Calculations on tetragonal GaTaO₄ (gallium tantalate) [I4₁/amd] with DFT-PBEsol yield a C33 of 509.1 GPa, a C44 of 77.97 GPa, a VRH Poisson's ratio of 0.349, a vL (polycrystal) of 6.749 km/s, a shear sound speed (polycrystalline) of 3.250 km/s and a Debye temperature (elastic) of 488.9 K.
Calculations on trigonal LuYLa₂O₆ [P3m1] with DFT-PBEsol yield a C33 of 155.3 GPa, a C44 of 72.72 GPa, a VRH Poisson's ratio of 0.380, a vL (polycrystal) of 4.973 km/s, a shear sound speed (polycrystalline) of 2.185 km/s and a Debye temperature (elastic) of 302.2 K.
Calculations on trigonal ScInCu₂O₄ [P3̄m1] with DFT-PBE yield a C33 of 331.0 GPa, a C44 of 19.25 GPa, a VRH Poisson's ratio of 0.356, a vL (polycrystal) of 5.853 km/s, a shear sound speed (polycrystalline) of 2.771 km/s and a Debye temperature (elastic) of 388.1 K.
With DFT (LDA), we obtain for wurtzite CdS [P63mc] a C33 of 114.2 GPa, a C44 of 14.83 GPa, a VRH Poisson's ratio of 0.394, a vL (polycrystal) of 4.417 km/s, a shear sound speed (polycrystalline) of 1.849 km/s and a Debye temperature (elastic) of 216.8 K. In experiments on it, the C33 is 94.1 GPa (hexagonal, single crystal, 298 K), the C44 is 14.58 GPa (B4 (α-ZnS type), 300 K), the Poisson's ratio is 0.364 (isotropic average of measured elastic constants), the longitudinal speed of sound is 4.24 km/s (wurtzite), the transverse speed of sound is 1800 m/s (hexagonal, class 6mm, piezoelectrically stiffened shear mode v4D) and the Debye temperature is 215 K (hexagonal).
With DFT-PBEsol, we obtain for hexagonal AlInO₃ [P6₃/mmc] a C33 of 318.1 GPa, a C44 of 114.9 GPa, a VRH Poisson's ratio of 0.299, a vL (polycrystal) of 7.432 km/s, a shear sound speed (polycrystalline) of 3.977 km/s and a Debye temperature (elastic) of 595.9 K.
With DFT (LDA), we obtain for Sn2CdZnO4 [P4/mmm] a C33 of 219.0 GPa, a C44 of 35.77 GPa, a VRH Poisson's ratio of 0.366, a vL (polycrystal) of 5.133 km/s, a shear sound speed (polycrystalline) of 2.363 km/s and a Debye temperature (elastic) of 333.4 K.
Calculations on trigonal AlSc₂N₃ [P3̄m1] with DFT-PBEsol yield a C33 of 482.8 GPa, a C44 of 146.5 GPa, a VRH Poisson's ratio of 0.217, a vL (polycrystal) of 10.05 km/s, a shear sound speed (polycrystalline) of 6.042 km/s and a Debye temperature (elastic) of 916.3 K.
With GFN1-xTB (tight binding), we obtain for hexagonal W₃NbS₈ [P6̄m2] a C33 of 86.14 GPa, a C44 of 6.49 GPa and a VRH Poisson's ratio of 0.301.
Calculations on rhombohedral NaYF₄ (sodium yttrium fluoride) [R3̄m] with DFT-PBEsol yield a C33 of 65.01 GPa, a C44 of 26.60 GPa, a VRH Poisson's ratio of 0.250, a vL (polycrystal) of 5.059 km/s, a shear sound speed (polycrystalline) of 2.920 km/s and a Debye temperature (elastic) of 402.2 K.
With DFT-r2SCAN, we obtain for t-hafnium oxide a C33 of 317.8 GPa, a C44 of 17.98 GPa and a VRH Poisson's ratio of 0.357. Experiment gives HfO2 (phase not stated) a Poisson's ratio of 0.25 (bulk value).
Calculations on CSi5 [P3m1] with DFT (LDA) yield a C33 of 278.8 GPa, a C44 of 61.06 GPa, a VRH Poisson's ratio of 0.254, a Vickers hardness HV from an empirical formula of 9.678 GPa, a vL (polycrystal) of 8.617 km/s and a shear sound speed (polycrystalline) of 4.951 km/s.
With vdW-DF-cx, we obtain for Janus PtSSe [P3m1] a C33 of 32.15 GPa and a C44 of 38.92 GPa.
Calculations on dhcp lanthanum (P63/mmc starting geometry) with DFT-PBEsol yield a C33 of 62.96 GPa, a C44 of 15.92 GPa, an E − E_hcp of -36.64 meV/atom, a VRH Poisson's ratio of 0.208, a vL (polycrystal) of 2.790 km/s and a shear sound speed (polycrystalline) of 1.694 km/s. Experiment gives La (P63/mmc) a Poisson's ratio of 0.28 (polycrystal, 295 K), a longitudinal speed of sound of 2770 m/s, or 2.77 km/s (hexagonal, 293 K) and a transverse speed of sound of 1.486 km/s (293 K).
With DFT-PBE, we obtain for trigonal Zn₂SSe [P3m1] a C33 of 122.9 GPa, a C44 of 24.43 GPa, a VRH Poisson's ratio of 0.297, a vL (polycrystal) of 4.704 km/s, a shear sound speed (polycrystalline) of 2.526 km/s and a Debye temperature (elastic) of 300.2 K.
Calculations on D022 TiAl3 [I4/mmm] with DFT-r2SCAN yield a C33 of 236.6 GPa, a C44 of 104.6 GPa, a VRH Poisson's ratio of 0.172, a vL (polycrystal) of 8.462 km/s, a shear sound speed (polycrystalline) of 5.325 km/s and a Debye temperature (elastic) of 697.8 K. In the lab, it shows a C33 of 217.5 GPa (tetragonal, single crystal), a C44 of 92 GPa (tetragonal, single crystal), a Poisson's ratio of 0.16 (single crystal) and a Debye temperature of 681 K (single crystal, 295 K, from elastic constants, ultrasonic velocities).
With DFT-PBEsol, we obtain for rhombohedral SnCd₂GeO₆ [R3] a C33 of 198.3 GPa, a C44 of 77.25 GPa and a directional harmonic mean hole mass ⟨1/mh*⟩⁻¹ of 1.976 m_e.